DFT results

Q: What does AM05 give for tetragonal VIr?
A: The N(E) within ~0.2 eV of EF is 1.069 states/eV per atom and the average Fermi velocity is 4.535 10⁵ m/s.

Q: What does optB88-vdW give for Mo4ZnInC2 [P-6m2]?
A: The N(E) within ~0.2 eV of EF is 0.583 states/eV per atom.

Q: What does rSCAN give for cubic perovskite CaFeO3 [Pm-3m]?
A: The N(E) within ~0.2 eV of EF is 0.181 states/eV per atom, the spin polarization near the Fermi level is -14.49 % and the maximum spin magnetic moment on a single atom is 3.132 Bohr magnetons.
In experiments on CaFeO3 (Pnma), the ordered moment is 3.5 μB (for Fe, the larger of two Fe moments, in a spiral model, at 15 K, by neutron diffraction, on a powder).

Task: estimate the PBEsol result for Zn4Cu [I4/mmm, No. 139] (using the Pt4Cu cell parameters).
Answer: N(E) within ~0.2 eV of EF 0.290 states/eV per atom

Task: estimate the PBEsol result for CaYSe2 [P4/mmm, No. 123].
Answer: N(E) within ~0.2 eV of EF 0.307 states/eV per atom, average Fermi velocity 7.778 10⁵ m/s, isotropic shear modulus μ (Hill approximation) 42.62 GPa, E_VRH 106.2 GPa, elastic modulus C11 122.9 GPa and elastic modulus C12 70.72 GPa

Q: What does r2SCAN+D3(BJ) give for TaWCSe2 [P3m1, No. 156]?
A: The N(E) within ~0.2 eV of EF is 0.369 states/eV per atom.

Task: estimate the vdW-DF-cx result for TaHfSi2P2 [P4mm] (on the lattice of TaNbSi2P2).
Answer: N(E) within ~0.2 eV of EF 0.200 states/eV per atom

Q: What does HSE06 give for C2GeSi5 [P3m1]?
A: The N(E) within ~0.2 eV of EF is 0.100 states/eV per atom.

Q: What does HISS give for TiTaGaC [P-3m1] (-3% biaxial strain in the (0001) plane)?
A: The N(E) within ~0.2 eV of EF is 0.186 states/eV per atom, the E_strain is 36.66 meV per atom and the average in-plane stress (tensile positive) is -15.14 GPa.

Q: What does HSE03 give for Ti3Cu2 [I4/mmm, No. 139] (at p = 8 GPa)?
A: The N(E) within ~0.2 eV of EF is 0.809 states/eV per atom.

Q: What does HSE06 give for Pd2CuIn [I4/mmm, No. 139]?
A: The N(E) within ~0.2 eV of EF is 0.205 states/eV per atom and the average Fermi velocity is 12.44 10⁵ m/s.

Q: What does r²SCAN give for TaHfMo2P4 [Amm2, No. 38]?
A: The N(E) within ~0.2 eV of EF is 0.289 states/eV per atom.

Task: estimate the PBEsol result for RuPt [P4/mmm, No. 123] (using the CoPt cell parameters).
Answer: N(E) within ~0.2 eV of EF 1.158 states/eV per atom and average Fermi velocity 5.706 10⁵ m/s

Q: What does r2SCAN+D3(BJ)-ATM+SOC give for MgTiCu2Ga2 [P-3m1] (on the lattice of MgScCu2Ga2)?
A: The N(E) within ~0.2 eV of EF is 0.325 states/eV per atom.

Q: What does r2SCAN+SOC give for ordered Sn0.5Ge0.5 [P-6m2, No. 187] ([0001] axis strained uniaxially by +0.75%)?
A: The N(E) within ~0.2 eV of EF is 0.028 states/eV per atom, the E_strain is 0.589 meV per atom and the σ_uniaxial (tensile > 0) is 0.875 GPa.

Task: estimate the mBEEF result for Ti3C [R-3c, No. 167] (using the Ti3O cell parameters).
Answer: N(E) within ~0.2 eV of EF 0.714 states/eV per atom